Simulation summary

crystal	symmetry	case	method	remark	result	experimental value
(0001)-oriented wurtzite-type Al0.75Sc0.25N between B-terminated TiB2(0001) electrodes at zero bias	-	single-domain ordered alloy film of 8 cation planes, less abundant cation in zigzag chains, atomically sharp contacts to AlB2-type TiB2 strained to the film	PBEsol on r²SCAN+rVV10 geometries	not checked against measurements; the electrode is strained by up to 6.8%	out-of-plane electric field in the film (negative if it opposes the polarization) 7.0 MV/cm	-
rhombohedral lead zirconate titanate 50/50 (Pb2ZrTiO6)	R3m, No. 160	point defect In_Pb, Wyckoff 3a site with 9 O neighbours, mean distance 2.77 Å, chemical potentials set to the elemental phases	HSE	not checked against measurements	formation energy with Fermi level in mid gap 0.66 eV; most stable charge with Fermi level in mid gap 1 e; formation energy with Fermi level at valence band top (charge +1) -1.31 eV; formation energy with Fermi level at valence band top (charge -1) 3.00 eV	-
interstitial hydrogen in amorphous indium gallium oxide (In:Ga = 2:1)	-	sample #7 (180 atoms), Fermi level at the CBM, relative to ½H2	DD-PBE0	a learned potential made the glass; not checked against measurements	formation energy at the most stable site (charge +1) -1.18 eV; formation energy at the most stable site (charge -1, counting only the hydride at -1) 0.45 eV; formation energy at the most stable site (charge -1, as a hydroxyl beside two trapped electrons) 0.43 eV	-
zinc-blende GaSb	F-43m	Na on Ga's site	r²SCAN+rVV10	this charge state isn't settled	distance from the Na atom to its nearest neighbour, Sb (charge 0) 2.88 Å; displacement of the Na atom from the lattice site (charge 0) 1.37 Å	-
oxygen vacancy in 1:1:4 amorphous In-Ga-Zn oxide (In:Ga:Zn cation ratio)	-	156-atom model no. 5	HSE	a learned potential made the glass; not checked against measurements; corrected for the glass's own relaxation	long-range migration barrier from the deepest site (charge +2) 1.38 eV	-
cubic PdHg intermetallic	P213, No. 198	structure optimized with r2SCAN	r²SCAN+SOC + Boltzmann transport with a constant relaxation time	the same calculation in r2SCAN missed its lab check on Hall coefficients for a constant mean free path	ordinary weak-field Hall coefficient at 295 K (negative if electron-like) -0.887 ×10⁻¹⁰ m³/C	-
amorphous In-Ga-Zn oxide (In:Ga:Zn = 3:1:1)	-	O atom (bonded to 4 In; 3.67 Å from the defect) at an O vacancy holding one H (charge +1; as H on metal; the missing O was bonded to 2 In, 1 Ga and 1 Zn; nearest metals Ga at 1.9 Å, In at 2.4 Å, In at 2.5 Å, Zn at 2.6 Å and In at 3.4 Å)	r²SCAN	such values missed their lab check; a learned potential made the glass	quadrupole coupling C_Q of ¹⁷O -2.96 MHz; field-gradient asymmetry η 0.37	-
CsCl-type RhZn	-	-	RPBE	-	lattice constant a 3.046 Å	a = 3.009 Å (X-ray diffraction)